Computed values

thenardite (sodium sulphate) (Fddd) by RPBE (remark: of the electrons alone, at long wavelengths) -> refractive index 1.47, birefringence 0.0142 [measured: refractive index = 1.477 (thenardite, at 589 nm), size of the birefringence = 0.013 (thenardite)]
LaIr$_3$ (R$\bar{3}$m) by optB88-vdW -> net moment 0.00 μB per atom
Hf$_5$Sn$_3$ (P6$_3$/mcm) by DFT (r2SCAN) -> volume 21.8 Å³ per atom [measured: volume = 22.19 Å³/atom (diffraction)]
thallium vanadium sulfide (Tl$_3$VS$_4$) (I$\bar{4}$3m) by HSEsol -> lattice constant a 7.470 Å [measured: a = 7.497 Å (cubic)]
spessartine garnet Mn$_3$Al$_2$Si$_3$O$_{12}$ by PBE+D3 (remark: D3 may have made this false; in its own antiferromagnetic order) -> net moment 0.00 μB per atom
cubic barium yttrium tantalate by r²SCAN+D4 -> energy of formation -3.52 eV per atom
beta-MnS (F-43m) by optB88-vdW -> energy of formation -0.72 eV per atom [measured: formation enthalpy = -47.6 kcal/mol (β, sphalerite, 298 K)]
Rb$_3$Sb$_2$Br$_9$ (P$\bar{3}$m1), r2SCAN+rVV10 optimized structure by G0W0 and the Wannier-Mott model, for the lowest exciton, which may be dark or indirect (remark: with the binding by the Wannier–Mott model) -> theoretical optical gap 2.94 eV [measured: optical gap = 2.48 eV]
natalyite (NaVSi$_2$O$_6$) by BEEF-vdW -> energy of formation -2.55 eV per atom
tetragonal γ-lithium aluminum oxide by BLYP -> theoretical least direct gap 4.76 eV
Ru2USi2 (I4/mmm, tetragonal) by r²SCANh -> energy of formation -1.01 eV per atom
xenotime terbium phosphate by vdW-DF3-opt2 (remark: without LO-TO splitting) -> top optical phonon 1025 cm⁻¹ [measured: highest zone-centre phonon = 1049 cm⁻¹ (zircon, single crystal, 298 K, highest Raman-active mode, B1g internal; 11 of 12 expected Raman modes observed, polarized Raman)]